TiSTe, isolated sheet, uniaxially strained by +3% along a shortest lattice vector, transverse dimensions unchanged by BLYP (remark: doubtful: the gap is so narrow that the bands may be crossed or inverted) -> computed smallest direct gap 0.318 eV
CuAlNI (R3m) by DFT (PBEsol) -> density of states within about 0.2 eV of the Fermi level 0.360 states/eV per atom, mean Fermi velocity 4.095 10⁵ m/s
tetragonal Ti<sub>4</sub>ZrN<sub>5</sub> (I4/m, #87) by rSCAN (remark: doubtful: it includes the strain energy of another functional's geometry) -> formation energy -1.94 eV per atom
BiCu (P63/mmc) by DFT (PBE) -> density 10.30 g/cm³, mean distance to the nearest neighbour 2.729 Å, lattice constant a 4.422 Å, lattice constant c 5.189 Å, mean distance from the Bi site to its 6 nearest neighbours 2.864 Å
NiAs-type CuSn, +1.5% [0001] uniaxial strain by DFT (PBEsol) -> volume 18.5 Å³ per atom [experiment: unstrained CuSn (P63/mmc): volume 19.33 Å³/atom (diffraction)]
orthorhombic BiLiTeO<sub>6</sub> (Imma, #74), (001)-plane biaxial strain: +0.5% by DFT (r2SCAN) -> hole mass (harmonic mean over directions) 3.069 m_e, energy relative to the unstrained cell 0.464 meV/atom, mean in-plane stress, positive in tension 0.953 GPa
monoclinic copper(II) fluoride, -1.5% [001] uniaxial strain by DFT (PBE) (remark: not the ground state) -> longest distance from F to its first shell of neighbours 1.952 Å
rock-salt mercury sulfide by PBEsol+SOC -> density of states within about 0.2 eV of the Fermi level 0.452 states/eV per atom, mean Fermi velocity 5.742 10⁵ m/s
cubic thallium lead iodide (Pm-3m, #221) by DFT (r2SCAN) -> volume 49.5 Å³ per atom [experiment: TlPbI3 (Cmcm): volume 40.81 Å³/atom (diffraction)]
monoclinic NiCo<sub>2</sub>VSi<sub>2</sub> (P2<sub>1</sub>/m, #11) by DFT (PBEsol) -> shortest distance from Co to its first shell of neighbours 2.207 Å, longest distance from Co to its first shell of neighbours 2.753 Å
ZrCoH2 (Cmmm) by PET-OMat-S (machine-learned potential) (remark: without LO-TO splitting) -> highest zone-center phonon frequency 1380 cm⁻¹
ferroelectric orthorhombic zirconium dioxide, (001)-plane biaxial strain: +2% by rigid-ion Morse (force field) -> volume 11.7 Å³ per atom [experiment: unstrained ZrO2 (Pca21): volume 11.28 Å³/atom (diffraction)]
tetragonal copper monosulfide (P4<sub>2</sub>/mmc, #131), at 5 gigapascals by PET-MAD-S 1.6 (machine-learned potential) -> volume 16.7 Å³ per atom [experiment: CuS (P63/mmc) at ambient pressure: volume 17.01 Å³/atom (diffraction)]
rock-salt silver bromide, (111)-plane biaxial strain: -1% by GFN1-xTB (tight binding) -> lowest optical phonon at the zone centre (negative if imaginary) 64.32 cm⁻¹
Cd2SSe (Cm), Cm order with 44% unlike pairs by DFT (r2SCAN) -> formation energy -0.77 eV per atom
WMo (Cmmm), +1% biaxial strain in the (001) plane by DFT (LDA) (remark: doubtful: the k-mesh, or the interpolation on it, may be too coarse) -> density of states within about 0.2 eV of the Fermi level 0.550 states/eV per atom